Calculated properties

| Compound | Space group | Case | Method | Remark | Result | expt. |
|---|---|---|---|---|---|---|
| Hg3S2Se4Zn3 | Cm, No. 8 | - | HSEsol | - | computed energy band gap 0.98 eV | - |
| BaZrO3 (BZO) | I4/mcm, No. 140 | - | WC | - | computed energy band gap 3.11 eV | BaZrO3 (perovskite, Pm-3m): band gap = 5.0 eV (powder, optical spectroscopy) |
| O6TeW | Cmmm, No. 65 | biaxial ε∥ = +1.6%, (100) plane | PBE0@PBE | - | computed minimum direct energy gap 3.252 eV | - |
| GeIr2Ni2Si | P4mm, No. 99 | - | RPA@PBEsol | doubtful: it includes the strain energy of another functional's geometry | formation energy from the elements -0.28 eV/atom | - |
| Co2FeS4 | C2/m, No. 12 | - | SevenNet-l3i5 (machine-learned potential) | - | average volume per atom 13.9 A^3/atom | - |
| SrCu2O3 | Pmmn | -3% uniaxial strain along [001] | PET-OMat-S (machine-learned potential) | - | average volume per atom 13.3 A^3/atom | - |
| FeO6RuSr2 | C2/m, No. 12 | - | HSE12 | - | highest spin moment of any atom 4.112 Bohr magnetons | - |
| Sn3Te4Zn | R-3m, No. 166 | - | r²SCAN+SOC | doubtful: it includes the strain energy of another functional's geometry | formation energy from the elements -0.22 eV/atom | - |